Computed values

Q: What does PBEsol give for In3Al2BP6 (P3m1)?
A: The volume is 21.4 Å³/atom.

Q: What does PET-OMat-S (machine-learned potential) give for A-type lanthanum oxide?
A: The volume is 16.6 Å³/atom.
Measurements on La2O3 (Ia-3) find a volume of 18.62 Å³/atom (diffraction).

Task: estimate the HSE03 result for ScSn2N3 (P-3m1).
Answer: volume 13.1 Å³/atom

Task: estimate the PET-MAD-S 1.6 (machine-learned potential) result for Sc2Ti2Ir3 (R-3m) (under uniaxial strain of +3% in the [1-100] direction).
Answer: volume 17.7 Å³/atom

Task: estimate the r2SCAN result for SrCoZn3 (Pm-3m) (under an applied pressure of 15 GPa).
Answer: volume 17.0 Å³/atom

Q: What does r2SCAN give for tricobalt boride (I-42m) (remark: doubtful)?
A: The volume is 9.2 Å³/atom.
As measured, Co3B (Pnma) has a volume of 9.54 Å³/atom (diffraction).

Task: estimate the BEEF-vdW result for CoAgCu3 (R3m) ((0001) biaxial strain, ε = -3%).
Answer: volume 12.9 Å³/atom

Task: estimate the BEEF-vdW result for MgCd2HgTe4 (P3m1) (ordered P3m1 structure with 40% unlike-atom pairs).
Answer: volume 36.9 Å³/atom

Q: What does rev-vdW-DF2 give for PbP2O6F2 (P-3)?
A: The volume is 14.1 Å³/atom.

Q: What does PBEsol give for In3AlAs2Sb2 (P-4m2) (+2.4% uniaxial strain along [100])?
A: The volume is 29.8 Å³/atom.

Q: What does r2SCAN give for LaZn4Ga2 (Cmmm) (under an applied pressure of 5 GPa)?
A: The volume is 17.0 Å³/atom.

Q: What does PBEsol give for niobium tetratelluride (P4/mcc) ((100) biaxial strain, ε = -1.5%)?
A: The volume is 28.0 Å³/atom.
Measurements on unstrained NbTe4 (P4/mcc) find a volume of 28.88 Å³/atom (diffraction).

Task: estimate the HSE06 result for MgZn8 (I4/mmm).
Answer: volume 15.8 Å³/atom

Q: What does PBEsol give for Sr2CoPO6 (Fm-3m)?
A: The volume is 10.5 Å³/atom.

Task: estimate the r2SCAN result for Sc2InSe (R3m).
Answer: volume 22.6 Å³/atom

Task: estimate the PBEsol result for scheelite-type hafnium germanate ((110) biaxial strain, ε = +2.4%).
Answer: volume 10.5 Å³/atom
In the lab, unstrained HfGeO4 (I41/a) shows a volume of 10.34 Å³/atom (diffraction).